Benchmark for ReC4O4Cl (P21/c)

### Volume
| source | value | notes |
|---|---|---|
| r2SCAN+rVV10 | 16.01 Å³/atom | calculated |
| expt. | 17.21 Å³/atom | 293 K, diffraction |